Calculated properties

Within PBEsol, Al3NbO7 (space group Pnma) is found to have a computed minimum direct band gap of 2.693 eV. Rb3RhH6 (space group Fm-3m, No. 225) was studied in HSE06, where its computed minimum direct band gap equals 4.561 eV. CaGa2Se2Te2 (space group Cccm, No. 66) (+2.4% isotropic strain within the (001) plane) was studied in TASK, where its computed minimum direct band gap equals 1.883 eV. Within r²SCAN, AgAu3Hg4S4 (space group P-1, No. 2) (+1.5% isotropic strain within the (100) plane) is found to have a computed minimum direct band gap of 0.831 eV. CdS (space group R3m) (-3% uniaxial strain along [1-100]) was studied in r²SCAN, where its computed minimum direct band gap equals 1.517 eV. Experiment gives unstrained CdS (P63mc) a band gap of 2.4 eV (bulk). Within r²SCAN, Ba4SbAsBr2 (space group I-4m2, No. 119) (with the lattice vectors of Sr4SbAsBr2) is found to have a computed minimum direct band gap of 0.452 eV. Within B1WC, YInCO (space group R-3m, No. 166) is found to have a computed minimum direct band gap of 1.292 eV. Within PBEsol, ScGaN2 (space group P3m1, No. 156) (3 GPa) is found to have a computed minimum direct band gap of 2.337 eV. Ga2Si2O7 (space group C2/m) was studied in HSEsol, where its computed minimum direct band gap equals 5.577 eV and its harmonic mean of the directional hole effective masses equals 1.492 m₀. CaLi4As2 (space group R-3m, No. 166) was studied in WC, where its computed minimum direct band gap equals 1.933 eV. t-hafnium(IV) oxide was studied in LDA, where its computed minimum direct band gap equals 4.581 eV. When HfO2 (phase not stated) is measured, the smallest direct gap is 5.9 eV. Ca2LaAgSe4 (space group Cmmm, No. 65) was studied in HSE06, where its computed minimum direct band gap equals 3.010 eV. SiCl3 (space group R-3, No. 148) (1.5 GPa) was studied in r²SCAN, where its computed minimum direct band gap equals 5.720 eV. Sr4ZnCdSi4O2S12 (space group P-4, No. 81) (uniaxial strain ∥ [100]: +3%, transverse dimensions constant) was studied in RS-DDH, where its computed minimum direct band gap equals 5.020 eV. C10H12N2 (space group P21/c) (at 2 GPa) was studied in HSE06+D3(BJ), where its computed minimum direct band gap equals 4.839 eV and its harmonic mean of the directional hole effective masses equals 1.463 m₀. Pb3ZnSTe3 (space group R3m, No. 160) was studied in r2SCANh, where its computed minimum direct band gap equals 1.904 eV and its median of the optical transition energies equals 4.425 eV. Within mBJ, Li7VO6 (space group R3, No. 146) is found to have a computed minimum direct band gap of 2.883 eV. Within PBEsol, Cu2In2S3Te (space group C2, No. 5) (3 GPa) (remark: doubtful: the gap is so narrow that the bands may be crossed or inverted) is found to have a computed minimum direct band gap of 0.125 eV. Within DD-r2SCANH, CsBrF2 (space group R-3m, No. 166) is found to have a computed minimum direct band gap of 7.881 eV. Ga4BPAs4 (space group Imm2, No. 44) (+2% isotropic strain within the (100) plane) was studied in LAK, where its computed minimum direct band gap equals 0.680 eV. Ba2BO3Br (space group P321, No. 150) was studied in AM05, where its computed minimum direct band gap equals 3.138 eV. Within PBEsol, Na4TeO5 (space group I4, No. 79) (-0.5% isotropic strain within the (110) plane) is found to have a computed minimum direct band gap of 1.990 eV. SrBa3Ti4O12 (space group Amm2) (on the lattice of SrPb3Ti4O12) was studied in r²SCAN, where its computed minimum direct band gap equals 2.295 eV. Cu2CdSiS4 (space group Pmn21, No. 31) was studied in mTASK (remark: doubtful: the run may have ended in a false, metastable or unconverged electronic or spin state), where its computed minimum direct band gap equals 2.294 eV. Experimentally, it has a band gap of 2.45 eV (orthorhombic). Within HSE06, NaCuZrS3 (space group Cmcm, No. 63) is found to have a computed minimum direct band gap of 1.453 eV. In experiments on it, the band gap is 1.4 eV (powder, diffuse reflectance). Ag2CdSnTe4 (space group I-42m, No. 121) (-1% axial strain in the [001] direction) was studied in HSE06, where its computed minimum direct band gap equals 0.572 eV and its median of the optical transition energies equals 3.732 eV. NaGaCl3Br (space group Cm, No. 8) (-3.6% axial strain in the [010] direction) was studied in evGW0@r2SCAN, where its computed minimum direct band gap equals 7.349 eV. C20H14N4 (space group P-1, No. 2) was studied in HSE06+D3, where its computed minimum direct band gap equals 2.868 eV. C14H10Br2 (space group P21/c, No. 14) (1 GPa) was studied in HSE06+D3, where its computed minimum direct band gap equals 4.538 eV and its harmonic mean of the directional hole effective masses equals 4.841 m₀. lead(II) oxalate (PbC2O4) (space group C2/c, No. 15) (with the lattice vectors of SnC2O4) was studied in B1WC, where its computed minimum direct band gap equals 4.314 eV. Within HSE06, Hg4ZnSeTe4 (space group Cm, No. 8) is found to have a computed minimum direct band gap of 0.276 eV. Within GW (G0W0@HSE06), ε-indium(II) selenide (space group P-6m2, No. 187) (+3.6% axial strain in the [11-20] direction) is found to have a computed minimum direct band gap of 1.260 eV. As measured, unstrained InSe (P-6m2) has a band gap of 1.31 eV (4 K, near-band-edge photoluminescence peak).